{"formula": "orthorhombic TaPb₂ScO₆", "sg": "Pmm2, no. 25", "case": "uniaxial [001] strain of -2%", "xc": "r²SCAN", "calculated smallest direct gap [eV]": 3.224}
{"formula": "monoclinic Al₂GaYN₄", "sg": "C2/m, no. 12", "case": "uniaxial [100] strain of +1%", "xc": "LAK", "remark": "doubtful: the cells may differ in a second way, such as a distortion that only some of them made, so their differences needn't come from the stated change", "calculated smallest direct gap [eV]": 2.602}
{"formula": "tetragonal Ti₂CO₂", "sg": "I-4m2, no. 119", "xc": "GGA-PBE", "calculated smallest direct gap [eV]": 0.932}
{"formula": "alpha-caesium lead chloride", "xc": "HSE", "calculated smallest direct gap [eV]": 2.920}
{"formula": "monoclinic BST 50/50", "sg": "Pm, no. 6", "xc": "r²SCAN", "calculated smallest direct gap [eV]": 3.030, "measured": "BaSrTi2O6 (alloy, Pm-3m): smallest direct gap 3.96 eV (film, optical transmittance)"}
{"formula": "YBiSbO4Br", "sg": "I4/mmm", "case": "+1.5% biaxial strain in the (001) plane, other dimensions held", "xc": "HSE06@PBE", "calculated smallest direct gap [eV]": 2.513}
{"formula": "SiGe", "sg": "Pmma", "case": "-2.4% uniaxial strain along [001], other dimensions held", "xc": "GFN1-xTB (tight binding)", "remark": "doubtful: the gap is so narrow that the bands may be crossed or inverted", "calculated smallest direct gap [eV]": 0.065}
{"formula": "monoclinic LiGeTaO₅", "sg": "C2/c, no. 15", "xc": "HSE06@PBE", "calculated smallest direct gap [eV]": 5.782}
{"formula": "Si2GeO6", "sg": "C222", "xc": "PBE0@PBE", "calculated smallest direct gap [eV]": 7.172}
{"formula": "trigonal Hf₃S₄Se₂", "sg": "P-3m1, no. 164", "case": "under +1.5% shear between [0001] and [1-100]", "xc": "PBE+D3(BJ)", "remark": "doubtful: the gap is so narrow that the bands may be crossed or inverted", "calculated smallest direct gap [eV]": 0.911}
{"formula": "cubic Al₄CdMgO₈", "sg": "F-43m, no. 216", "case": "(001) in-plane biaxial strain of +3%", "xc": "r²SCAN", "calculated smallest direct gap [eV]": 3.856}
{"formula": "body-centered tetragonal zinc monoxide", "xc": "HSE06+D3(BJ)", "calculated smallest direct gap [eV]": 2.506, "measured": "ZnO (P63mc): band gap 3.2 eV (bulk)"}
{"formula": "MgH2SeO5", "sg": "C2/c", "case": "on the lattice of MgH2SO5", "xc": "HSE03", "calculated smallest direct gap [eV]": 5.649}
{"formula": "monoclinic Al₂Ga₂N₃P", "sg": "Pm, no. 6", "xc": "r²SCAN", "calculated smallest direct gap [eV]": 0.374}
{"formula": "orthorhombic TaLaN₂F₂", "sg": "Cmc2₁, no. 36", "xc": "HSE06@PBE", "calculated smallest direct gap [eV]": 4.239}
{"formula": "rhombohedral ZnK₄AsP", "sg": "R3m, no. 160", "case": "uniaxial [11-20] strain of +3%", "xc": "GGA-PBE", "calculated smallest direct gap [eV]": 0.926}
{"formula": "rhombohedral CaB₂PtO₆", "sg": "R-3, no. 148", "case": "+1.5% (10-10) biaxial strain, out-of-plane dimension fixed", "xc": "SCAN", "calculated smallest direct gap [eV]": 2.901}
{"formula": "cubic SrF2", "sg": "Fm-3m", "xc": "HSE06@PBE", "calculated smallest direct gap [eV]": 9.207}
{"formula": "tetragonal tungstia", "sg": "P4/nmm, no. 129", "case": "(001) in-plane biaxial strain of -0.75%", "xc": "TPSS", "calculated smallest direct gap [eV]": 0.714, "measured": "unstrained WO3 (P21/c): smallest direct gap 3.5 eV (direct optical gap, photoelectrochemical)"}
{"formula": "monoclinic TiC₃O₈", "sg": "C2, no. 5", "xc": "GGA-PBEsol", "calculated smallest direct gap [eV]": 2.615}
{"formula": "1T-hafnium(IV) selenide", "sg": "P-3m1, no. 164", "xc": "optB88-vdW", "calculated smallest direct gap [eV]": 1.537, "measured": "smallest direct gap 2.02 eV (1T, reflectivity)"}
{"formula": "tetragonal barium indium niobate", "sg": "P4/mmm, no. 123", "xc": "GGA-PBE", "calculated smallest direct gap [eV]": 1.392}
{"formula": "monoclinic Al₂GaIn₅N₈", "sg": "Cm, no. 8", "case": "(001) in-plane biaxial strain of -2.4%", "xc": "DFT-LDA", "calculated smallest direct gap [eV]": 0.575}
{"formula": "YSc2InN4", "sg": "P2/m", "case": "+4.5% shear strain between [100] and [010]", "xc": "r²SCAN+D3(BJ)", "calculated smallest direct gap [eV]": 1.105}